Computed values

When Si5C3 (P-43m) is calculated with PBEsol+D3, the mean atomic volume is 12.5 Å³/atom.

We ran revPBE on TaMoCo6 (P-6m2) and found that its N(E) within ~0.2 eV of EF is 0.981 states/eV per atom.

We ran revPBE on CPb2O6 (C2) (remark: doubtful: the gap is so narrow that the bands may be crossed or inverted) and found that its computed bandgap is 0.07 eV.

We ran r²SCAN+D4 on WZ aluminum arsenide (-3.6% [11-20] uniaxial strain) and found that its mean atomic volume is 22.2 Å³/atom. In the lab, unstrained AlAs (F-43m) shows a volume of 22.67 Å³/atom (diffraction).

We ran MACE-MPA-0 (machine-learned potential) on indium vanadate (Cmmm) and found that its mean atomic volume is 11.7 Å³/atom. Experimentally, InVO4 (Cmcm) has a volume of 13.53 Å³/atom (diffraction).

We ran PET-MAD-S 1.6 (machine-learned potential) on indium phosphide (+3.6% shear, axes [110] and [001]) and found that its E_strained − E_unstrained is 4.359 meV per atom and its τ is 1.508 GPa.

When B5P2As2Sb (Imm2) is calculated with GFN1-xTB (tight binding) (remark: without LO-TO splitting), the highest phonon wavenumber at q = 0 (without LO–TO splitting) is 753 1/cm.

When HfZr3O8 (C222) is calculated with GGA-PBEsol, the mean atomic volume is 14.1 Å³/atom.

When BaSrHfSnO6 (P4/nmm) is calculated with SevenNet-0 (machine-learned potential), the formation enthalpy is -2.82 eV/atom.

We ran SevenNet-0 (machine-learned potential) on MgPd6Au (P4/mmm) and found that its mean atomic volume is 16.0 Å³/atom.

When KV4Co3O12 (R-3) is calculated with PBE+U, the total magnetic moment per atom is 0.60 μB/atom.

We ran rev-vdW-DF2 on MoCrTe4 (P-6m2) (+0.75% shear, axes [11-20] and [1-100]) and found that its N(E) within ~0.2 eV of EF is 0.410 states/eV per atom, its spin polarization around the Fermi energy is 67.45 %, its maximum local spin moment is 2.308 μB, its E_strained − E_unstrained is 0.130 meV per atom and its τ is 0.233 GPa.

When CdSnPBi (R3m) is calculated with GGA-PBE (remark: doubtful), the N(E) within ~0.2 eV of EF is 0.049 states/eV per atom.

We ran HSE06 on In2GaP3 (P3m1) and found that its computed lowest direct bandgap is 1.393 eV.

We ran PBEsol+D3(BJ) on Tl4Ga4SSe7 (P3m1) (remark: doubtful: the gap is so narrow that the bands may be crossed or inverted) and found that its computed lowest direct bandgap is 0.110 eV.

We ran PBE+D3 on LuTlPI (R3m) (remark: doubtful: it includes the strain energy of another functional's geometry) and found that its formation enthalpy is -1.06 eV/atom.

We ran GGA-PBEsol on Zn2GeSiN4 (Pc) (+3% biaxial strain in the (010) plane) and found that its mean atomic volume is 11.2 Å³/atom.

We ran PET-OMat-S (machine-learned potential) on PdHfO3 (R-3) (on the lattice of NiHfO3) and found that its incompressibility is 234 GPa.

When C16 Al2Cu (under biaxial strain of +3% in the (001) plane) is calculated with EAM (force field), the mean atomic volume is 15.3 Å³/atom. When unstrained Al2Cu (I4/mcm) is measured, the volume is 14.96 Å³/atom (diffraction).

We ran LDA on VSn2S3Se3 (P3m1) and found that its total magnetic moment per atom is 0.11 μB/atom.

We ran HSE06 on W3MoO12 (Pmm2) (under biaxial strain of +0.8% in the (001) plane) and found that its computed lowest direct bandgap is 1.436 eV.

When MgCdZn2O4 (Pm) is calculated with GGA-PBE, the formation enthalpy is -1.62 eV/atom.

When MgCdZnSe3 (P3m1) is calculated with MACE-MPA-0 (machine-learned potential), the mean atomic volume is 21.3 Å³/atom.

When CdZnF4 (Cmmm) (at 3 GPa) is calculated with GGA-PBEsol, the unit-cell edge length a is 6.881 angstrom, the lattice parameter b is 6.917 angstrom, the unit-cell parameter c is 3.283 angstrom, the density is 5.394 g/cm³, the mean nearest-neighbour (NN) spacing is 2.041 angstrom and the distance from fluorine to the closest atom in its first coordination shell is 1.969 angstrom.